r2SCAN gives Na6PtGe2 in R-3m an electric field gradient V_zz at Pt of -37.2 ×10²¹ V/m² and an asymmetry parameter η of the Pt EFG tensor of 0.00.

r²SCAN+SOC predicts that FePd4In intermetallic in C2/m has a MAE density of 0.33 MJ/m³, a MCA energy of 0.19 meV per magnetic atom, a magnetocrystalline anisotropy field μ₀H_A of 1.8 T, a κ (magnetic hardness) of 1.38 and a theoretical (BH)_max of 43 kJ/m³.

HSE06 gives Ce4O4Se3 in Amm2 a calculated smallest direct band-gap energy E_g,dir of 1.77 eV. In the lab, Ce4O4Se3 (Amm2) shows an optical gap of 1.69 eV (diffuse reflectance).

r2SCAN predicts that the 193Ir Mössbauer spectrum of SrIrIn6 intermetallic in Pmma has an iridium quadrupole splitting Δ of -0.86 mm/s, an electric field gradient V_zz at Ir of -5.19 ×10²¹ V/m² and an asymmetry parameter η of the Ir EFG tensor of 0.69.